r²SCAN gives double perovskite LiLa$_{2}$RuO$_{6}$ a net magnetic moment μ of 0.3 μB/atom.
MACE-MPA-0 (machine-learned potential) gives CaTa$_{7}$O$_{9}$ (P4/mmm) a Voigt–Reuss–Hill shear modulus of 71.96 GPa, an aggregate Young's modulus Y (VRH) of 192.6 GPa, an elastic tensor component C$_{11}$ of 359.9 GPa, an elastic tensor component C$_{12}$ of 139.5 GPa, an elastic tensor component C$_{13}$ of 141.3 GPa and an elastic tensor component C$_{33}$ of 249.2 GPa.
BEEF-vdW predicts that Mo2Zn2C (P63/mmc) has a heat of formation of 0.0 eV per atom.
HSE gives ScTiSnN (P$\bar{6}$m2) a calculated band gap E$_{g}$ of 0.0 eV.
PET-OMAD-S (machine-learned potential) gives CuSn$_{2}$Te$_{3}$ (Immm) (+3.6% strain along the [100] axis, no transverse cell relaxation) an E$_{strain}$ of 8.362 meV/atom and a uniaxial stress σ (positive in tension) of 2.676 GPa.
DD-RSH-CAM gives LiYTi2O6 (R3) a calculated direct gap E$_{g}$,dir of 5.976 eV.
HSE gives Na$_{2}$Li$_{2}$MgZnTe$_{4}$ (Cm) (+2.4% uniaxial deformation along [010]) an a of 17.11 Å, a length of lattice vector b of 4.643 Å, a lattice parameter c of 7.806 Å, a ρ$_{calc}$ of 3.967 g/cm³, a mean NN distance of 2.803 Å and a distance from sodium to the closest atom in its first coordination shell of 3.112 Å.
MACE-MPA-0 (machine-learned potential) predicts that MgAl$_{2}$SiO$_{6}$ (R$\bar{3}$) (remark: without LO-TO splitting) has a maximum zone-center phonon frequency (no LO-TO splitting) of 785 cm⁻¹.
N12 predicts that Pb$_{6}$SSe$_{4}$Te (P3m1) ((0001) in-plane biaxial strain of +2.4%, no out-of-plane cell relaxation) has an E$_{strain}$ of 8.025 meV/atom and a ⟨σ$_{∥}$⟩ (tension positive) of 2.035 GPa.
GGA-PBEsol predicts that Y$_{2}$Hf$_{3}$N$_{4}$ (P$\bar{3}$m1) has a calculated band gap E$_{g}$ of 0.0 eV.
M06-SX gives C$_{6}$H$_{10}$INO$_{2}$ (P$\bar{1}$) a calculated direct gap E$_{g}$,dir of 5.498 eV.
GGA-PBEsol gives HfTi3C2N2 (R-3m) an elastic tensor component C$_{33}$ of 513.5 GPa, an elastic tensor component C$_{44}$ of 208.1 GPa, a Poisson's ratio (Voigt–Reuss–Hill average) of 0.210, a longitudinal sound velocity v$_{l}$ (polycrystalline) of 8.383 km s⁻¹, a transverse elastic wave velocity in the polycrystal of 5.080 km s⁻¹ and a θ$_{D}$^el of 771.1 K.
GGA-PBEsol gives BeMgO$_{2}$ (I$\bar{4}$2d) a V/N of 9 Å³ per atom.
As measured, C16H12N2O8PtS4 (P-1) at ambient pressure has a volume of 11.49 Å³/atom (173 K, diffraction). rVV10 predicts that C$_{16}$H$_{12}$N$_{2}$O$_{8}$PtS$_{4}$ (P$\bar{1}$) (pressure: 2 GPa) has a V/N of 10 Å³ per atom.
GGA-PBEsol gives In$_{3}$VO$_{7}$ (R3m) ((0001) in-plane biaxial strain of +2%, no out-of-plane cell relaxation) an E$_{strain}$ of 6.381 meV/atom and a ⟨σ$_{∥}$⟩ (tension positive) of 3.640 GPa.
DFT-LDA gives CoCu15 (P-6m2) a calculated band gap E$_{g}$ of 0.0 eV.
GGA-PBEsol gives HfPdNiAl (F-43m) a bulk modulus K of 172 GPa.
r2SCANh gives In4PAsSb2 (Ama2) (remark: doubtful: it includes the strain energy of another functional's geometry) an energy relative to the ordered I$\bar{4}$2m structure of -0.649 meV/atom.
GGA-PBEsol predicts that SrAgTeI (P4/nmm) (remark: without LO-TO splitting) has a maximum zone-center phonon frequency (no LO-TO splitting) of 128 cm⁻¹.
GGA-PBEsol predicts that tetragonal yttrium lutetium phosphide (Y4LuP5) (I4/m, No. 87) ((001)-plane biaxial strain: +1%) has a reflectivity R(λ = 589 nm) of 37.73 %, an index of refraction n for 589 nm light of 3.150, an optical extinction coefficient at a wavelength of 589 nm of 1.736, an index of refraction n for 193 nm light of 1.809 and an optical extinction coefficient at a wavelength of 193 nm of 2.271.
r²SCAN predicts that Cr3Te4 (R-3) (on the lattice of Mo3Te4) has a near-Fermi-level density of states (DOS, window half-width ≈ 0.4 eV) of 0.559 states/eV per atom, a Voigt–Reuss–Hill shear modulus of 9.91 GPa, an aggregate Young's modulus Y (VRH) of 23.04 GPa, an elastic tensor component C$_{11}$ of 26.95 GPa, an elastic tensor component C$_{12}$ of 4.83 GPa and an elastic tensor component C$_{13}$ of 4.93 GPa.
r²SCAN gives PuGe$_{3}$ (Pm$\bar{3}$m) (remark: not the ground state) a near-Fermi-level density of states (DOS, window half-width ≈ 0.2 eV) of 0.852 states/eV per atom, an average electron speed at the Fermi level of 3.797 10⁵ m/s, a degree of spin polarisation around E$_{F}$ of 34.68 % and a highest spin magnetic moment among all atomic sites of 4.959 μ_B.
In the lab, unstrained Ni3Fe (Pm-3m) shows a volume of 11.14 Å³/atom (diffraction). EAM (force field) predicts that L12 Ni3Fe (Pm-3m) (+3% biaxial strain in the (111) plane) has a V/N of 11 Å³ per atom.
PET-OMat-S (machine-learned potential) predicts that NaLuSe2 (R-3m) has a bulk modulus K of 40 GPa.